Within HISS, WIr2Rh (Amm2) is found to have a DOS within ~0.4 eV of EF of 0.460 states/eV per atom. Within r²SCAN+SOC, BaSr3Pd (Pm-3m, cubic) is found to have a DOS within ~0.4 eV of EF of 0.833 states/eV per atom. SrCaGeO4 (Cmcm, orthorhombic) was studied in DFT (r2SCAN), where its V/N equals 12 A^3/atom. Within DFT (r2SCAN), the (110) surface of La2AsSb (P4/mmm) (15.7 Å film) is found to have an E_surf of 0.5 J m-2. A neutral Ag monovacancy (V_Ag) (site 4 of 4) in Ag4Al3 (R3m, rhombohedral) (28-atom cell, Al-rich) was studied in DFT (r2SCAN), where its E_form equals 0.8 eV. La2Y3Pt2 (P-1, triclinic) was studied in DFT-PBEsol, where its theoretical bandgap equals 0.0 eV. A neutral Al-on-Cr antisite (next to 10 Al and 4 Cr) in CrAl (Pnma) (32-atom cell) was studied in DFT-PBEsol (remark: doubtful), where its avg. 1NN radial relaxation around the defect (+ outward, − inward) equals 0.030 Å and its maximum host-atom displacement Δr_max equals 0.100 Å. Within optPBE-vdW, RuPd3SiGe3 (Pm, monoclinic) is found to have a DOS within ~0.4 eV of EF of 0.344 states/eV per atom and an energy relative to the composition-weighted average of RuPd3Ge4 and RuPd3Si4 in their Pm forms of 8.463 meV/atom. Within DFT (LDA), a substitutional Hg impurity at the Al site (Hg_Al) (site 2 of 3) in In4Al3P3As4 (Cm, monoclinic) (1 in 9) (remark: doubtful: it includes the strain energy of another functional's geometry) is found to have a substitutional energy of 1.8 eV. Cu2MnSiS4 (I-42m) was studied in hybrid DFT (HSE06), where its harmonic mean of the directional hole effective masses equals 0.538 m_e and its largest local spin magnetic moment μ_spin equals 4.374 Bohr magnetons. In the lab, Cu2MnSiS4 (Pmn21) shows an ordered moment of 4.1 μB (for Mn, 2 K, neutron powder diffraction). Within hybrid DFT (HSE06), a substitutional Ti impurity at the Ru site (Ti_Ru) in YRuSi (P4/nmm, tetragonal) (1 in 8) is found to have a substitutional energy of 1.7 eV. A substitutional Hg impurity at the B site (Hg_B) in Ga2BP3 (Cm, monoclinic) (1 in 6) was studied in BEEF-vdW, where its theoretical largest eigenvalue gap in the neighborhood of the Fermi level equals 1.113 eV and its theoretical E_gap (HOMO-LUMO) equals 0.000 eV. Within DFT-PBEsol, a substitutional Br impurity at the O site (Br_O) (4-fold site) in T′-La2CuO4 (25% Br) is found to have a doped-site bond distance d_avg, averaged over the 4 nearest neighbours of 3.146 Å and a change in cell volume per atom of 21.18 %. Within SCAN+rVV10, a substitutional Ta impurity at the Hf site (Ta_Hf) (6-fold site) in Hf10VSnSb4 (C2, monoclinic) (1 in 20) (remark: doubtful: it includes the strain energy of another functional's geometry) is found to have a substitutional energy of 0.5 eV. A substitutional W impurity at the Mo site (W_Mo) in MoAl12 (Im-3, cubic) (1 in 4) was studied in DFT (r2SCAN), where its substitutional energy equals 0.5 eV. The (11-20) surface of CaHg2 (P6/mmm, hexagonal) (4.9 Å film) was studied in r²SCAN+D3(BJ)-ATM+SOC, where its E_surf equals 0.9 J m-2. PtZnAg7 (Imm2, orthorhombic) was studied in DFT (LDA) (remark: doubtful: it includes the strain energy of another functional's geometry), where its enthalpy of formation equals 0.0 eV/atom. Within mBEEF, a substitutional Au impurity at the Cd site (Au_Cd) in RaCd2Sb2 (P-3m1, trigonal) (1 in 12) (remark: doubtful: it includes the strain energy of another functional's geometry) is found to have a substitutional energy of 0.3 eV. Within DFT (r2SCAN), Rh8Pd (I4/mmm) is found to have a DOS within ~0.2 eV of EF of 1.421 states/eV per atom. A neutral Co monovacancy (V_Co) (next to 6 Co, 1 Cu and 7 Ti) in Ti3Co4Cu (R-3m, rhombohedral) (32-atom cell, from the pure elements) was studied in optB88-vdW (remark: doubtful: it includes the strain energy of another functional's geometry), where its E_form equals 1.3 eV. CsAgBr3 (I4/mmm, tetragonal) was studied in BEEF-vdW, where its V/N equals 36 A^3/atom. Within DFT-PBEsol, the (10-10) surface of Ba2Mg6Sn3 (P-62m, hexagonal) (15.1 Å film) is found to have an E_surf of 0.6 J m-2. Within DFT (r2SCAN), ordered Hf1.75Ti0.25Ir (Imma, orthorhombic) (middle pair) (remark: doubtful: the cells may differ in a second way, such as a distortion that only some of them made, so their differences needn't come from the stated change) is found to have an E_int of the pair (< 0 for attraction) of -0.036 eV. The (100) surface of Co2NiAl5 (I4mm, tetragonal) (9.9 Å film) was studied in r²SCAN+rVV10, where its DOS within ~0.2 eV of EF equals 0.500 states/eV per atom.